Simulation summary

formula & space group & case & method & remark & result & measured \\
\hline
SnVS2Te2 & P-6m2, #187 & - & optB86b-vdW & - & D(E) averaged from about 0.2 eV below to about 0.2 eV above EF 0.338 states/eV per atom; spin polarization P close to the Fermi level -17.94 %; maximum site-projected spin moment 0.840 μ_B & - \\
Ag3SnP7 & P21/m & +1% biaxial strain in the (001) plane & PET-MAD-S 1.6 (machine-learned potential) & - & total energy per atom referenced to zero strain 1.803 meV/atom; average of the two in-plane principal stresses (tension taken as positive) 1.402 GPa & - \\
wurtzite germanium carbide & P6_3mc, #186 & started as wurtzite & HSE03 & - & calculated lowest direct band-gap energy E_dir 3.777 eV & - \\
Cs2MnS2 & Ibam, #72 & +0.75% uniaxial strain along [001] & PET-OMat-S+D3(BJ) (machine-learned potential) & - & volume per atom 32.4 A^3/atom & unstrained Cs2MnS2 (Ibam): volume = 33.54 Å³/atom (diffraction) \\
HfZrTi2Si2Ge2 & Pm, #6 & -3% biaxial strain in the (100) plane & r²SCAN & - & volume per atom 16.1 A^3/atom & - \\
Cd2MgF6 & P-3m1, #164 & - & LDA & - & B0 126 GPa & - \\
Cs2PbSnI6 & P4/m, #83 & at 6 GPa & LDA & - & volume per atom 36.6 A^3/atom & - \\
Nb3CN & R3m, #160 & on the lattice of Zr3CN & PBEsol & - & D(E) averaged from about 0.2 eV below to about 0.2 eV above EF 0.695 states/eV per atom; intraband plasma frequency ωp (isotropic average) 4.758 eV; Drude plasma frequency for light polarized in the basal plane 4.608 eV; Drude ħω_p (c-axis component) 5.044 eV; product of resistivity and electron mean free path, averaged over directions 9.126 10⁻¹⁶ Ω m²; in-plane ρ0 × λ (⊥ c) 9.578 10⁻¹⁶ Ω m² & - \\
MgZnSc4Se8 & F-43m, #216 & - & PBEsol & - & lattice parameter a 10.99 angstrom; mass per unit volume 4.505 g/cm3; mean NN distance 2.546 angstrom & - \\
TaVO4 & Pmn2_1, #31 & on the lattice of TaNbO4 & PBEsol & - & calculated electronic band gap 0.00 eV & - \\
PdIr2GeSi2 & P4mm, #99 & at 4 GPa & rVV10 & - & D(E) averaged from about 0.4 eV below to about 0.4 eV above EF 0.486 states/eV per atom & - \\
InGa2N2As & P3m1, #156 & - & MACE-MPA-0 (machine-learned potential) & without LO-TO splitting & top zone-centre optical mode 543 cm⁻¹ & - \\
Mg2PBr & P-6m2, #187 & - & PBEsol & - & lattice parameter a 4.584 angstrom; cell parameter along the c axis 5.329 angstrom; mass per unit volume 2.731 g/cm3; mean NN distance 2.647 angstrom; minimum first-shell coordination distance d_min of Mg 2.647 angstrom; distance from magnesium to the furthest atom in its first coordination sphere 2.665 angstrom & - \\
Co3Pt2Pd2 & I4/mmm, #139 & - & r²SCAN & - & net spin moment 1.03 μB/atom & - \\
MgV2O4 & I4_1/amd, #141 & +0.5% biaxial strain in the (001) plane & PBEsol & - & lattice parameter a 5.877 angstrom; cell parameter along the c axis 8.381 angstrom; mass per unit volume 4.365 g/cm3; mean NN distance 1.959 angstrom; minimum first-shell coordination distance d_min of V 2.000 angstrom; distance from vanadium to the furthest atom in its first coordination sphere 2.022 angstrom & unstrained MgV2O4 (spinel, Fd-3m): density = 4.246 g/cm³ (X-ray density) \\
titania (TiO2) & Fd-3m, #227 & -0.8% uniaxial strain along [001] & GW (G0W0@PBE) & - & calculated lowest direct band-gap energy E_dir 5.366 eV & unstrained TiO2 (anatase, I41/amd): smallest direct gap = 3.98 eV (experiment quoted from earlier work) \\